How well do first-principles methods describe alpha′-CoFe?

### Lattice constant a
| source | value | notes |
|---|---|---|
| r2SCAN meta-GGA | 2.838 Å | calculated |
| DFT (PBEsol) | 2.801 Å | calculated |
| DFT (PBE) | 2.842 Å | calculated |
| experiment | 2.855 Å | CsCl type (B2) |
| experiment | 2.86 Å | wairauite |

### Volume
| source | value | notes |
|---|---|---|
| r2SCAN-L | 11.35 Å³/atom | calculated |
| r2SCAN meta-GGA | 11.43 Å³/atom | calculated |
| SCAN+rVV10 | 11.16 Å³/atom | calculated |
| AM05 | 10.91 Å³/atom | calculated |
| rVV10 | 11.64 Å³/atom | calculated |
| HISS | 11.8 Å³/atom | calculated |
| HSE06 hybrid DFT | 11.8 Å³/atom | calculated |
| DFT (PBE) | 11.51 Å³/atom | calculated |
| revTPSS | 11.07 Å³/atom | calculated |
| BEEF-vdW | 11.6 Å³/atom | calculated |
| EAM (force field) | 11.37 Å³/atom | calculated |
| CHGNet 0.3.0 (machine-learned potential) | 11.39 Å³/atom | calculated |
| rev-vdW-DF2 | 11.19 Å³/atom | calculated |
| DFT (PBEsol) | 11 Å³/atom | calculated |
| experiment | 11.66 Å³/atom | diffraction |

### Bulk modulus
| source | value | notes |
|---|---|---|
| SevenNet-l3i5 (machine-learned potential) | 67.51 GPa | calculated |
| EAM (force field) | 187.9 GPa | calculated |
| DFT (PBEsol) | 217.5 GPa | calculated |
| optB88-vdW | 176.6 GPa | calculated |
| r2SCAN meta-GGA | 201 GPa | calculated |
| MACE-MPA-0 (machine-learned potential) | 212.2 GPa | calculated |
| RPBE | 171 GPa | calculated |
| MEAM (force field) | 215.2 GPa | calculated |
| PET-OMat-S (machine-learned potential) | 178.5 GPa | calculated |
| DFT-LDA | 235.5 GPa | calculated |
| DFT (PBE) | 191.1 GPa | calculated |
| r2SCAN+rVV10 | 203.4 GPa | calculated |
| AM05 | 217.2 GPa | calculated |
| experiment | 188 GPa | 300 K |

### Net moment
| source | value | notes |
|---|---|---|
| optB86b-vdW | 2.211 μB/atom | calculated |
| WC | 2.247 μB/atom | calculated |
| rSCAN | 2.39 μB/atom | calculated |
| LDA+SOC | 2.164 μB/atom | calculated |
| PW91 | 2.241 μB/atom | calculated |
| BLYP | 2.227 μB/atom | calculated |
| DFT (PBEsol) | 2.243 μB/atom | calculated |
| r2SCAN meta-GGA | 2.41 μB/atom | calculated |
| rev-vdW-DF2 | 2.236 μB/atom | calculated |
| HSE06 hybrid DFT | 2.492 μB/atom | calculated |
| SCAN+rVV10 | 2.384 μB/atom | calculated |
| DFT (PBE) | 2.264 μB/atom | calculated |
| r2SCAN-L | 2.288 μB/atom | calculated |
| DFT-LDA | 2.17 μB/atom | calculated |
| experiment | 2.42 μB | saturation moment per atom, magnetization |

### Density
| source | value | notes |
|---|---|---|
| BEEF-vdW | 8.11 g/cm³ | calculated |
| DFT (PBEsol) | 8.677 g/cm³ | calculated |
| OFR2 | 8.56 g/cm³ | calculated |
| DFT (PBE) | 8.3 g/cm³ | calculated |
| r2SCAN+rVV10 | 8.42 g/cm³ | calculated |
| revTPSS | 8.63 g/cm³ | calculated |
| r2SCAN meta-GGA | 8.34 g/cm³ | calculated |
| experiment | 8.2 g/cm³ | wairauite |
| experiment | 8.23 g/cm³ | wairauite, calculated from X-ray cell |